Computed values

PBEsol gives Ti-site Bi (BiTi) in a sheet of TiMoTe4 (25% Bi) an electron work function of 4.87 eV.

PBE gives B2 NiAl (Pm-3m) a mean atomic volume of 12.1 A^3/atom. When it is measured, the volume is 11.96 Å³/atom (diffraction).

HSE06@PBE gives InGa2Al2Sb4As (Cm) a calculated band gap of 0.61 eV.

PBEsol gives TaP4(101) surface (P4/mmm) (10.8 Å film) an electron work function of 4.74 eV.

r²SCAN+rVV10 predicts that Cd3PbS2Se2 (I4/mmm) (remark: doubtful: it includes the strain energy of another functional's geometry) has an excess enthalpy over a mechanical mixture of P4/mmm Pb2SSe and P4/mmm Cd2SSe of 22.24 meV atom⁻¹.

revTPSS gives CdHgS2(110) surface (Pmn21) (14.6 Å film) a VBM depth below vacuum of 5.73 eV.

PBEsol gives CdMg3SeTe2S (Pmm2) a polycrystalline longitudinal elastic wave velocity vl of 3.972 km/s, a vt (polycrystal) of 1.865 km/s and a Debye temperature ΘD from the average sound velocity of 203.7 K.

PBE gives a neutral Sn vacancy (VSn) (site 4 of 4) in Pb2Sn4S3Se3 (Pm) (24-atom cell, from the pure elements) an energy of formation of 1.08 eV.

PBE predicts that Ti2N2S (Cmc21) has a low-frequency dielectric constant of 14.9.

PBEsol gives the (010) surface of Sb4S3Te3 (Cm) (4.1 Å film) a surface energy σ of 0.20 J m⁻².

PBEsol gives NaInSeTe(100) surface (C2/m) (8.0 Å film) a VBM depth below vacuum of 5.79 eV.

PBEsol predicts that MgGeO3 (C2/m) has a density ρ of 4.748 g cm⁻³, a nearest-neighbor distance averaged over all atoms of 1.869 Å, a lattice parameter a of 11.04 Å, a unit-cell edge length b of 2.948 Å, a c lattice constant of 6.457 Å and a β (conventional cell) of 105.3 deg. Experimentally, MgGeO3 (ilmenite, R-3) has a density of 4.97 g/cm³.

MACE-MPA-0 (machine-learned potential) gives the (110) surface of NbC (F-43m) (6.8 Å film) a surface energy σ of 1.81 J m⁻². When NbC (Fm-3m) is measured, the mean surface energy is 2.35 J/m².

LDA predicts that NiZnS4(010) surface (P21/c) (8.6 Å film) has an electron work function of 4.94 eV.

PBE predicts that TaNbN2(11-20) surface (P-6m2) (7.4 Å film) has an electron work function of 4.04 eV.

HSE06@PBE gives the (0001) surface of β-Ge3N4 (P63/m) (4.6 Å film) a VBM depth below vacuum of 6.91 eV.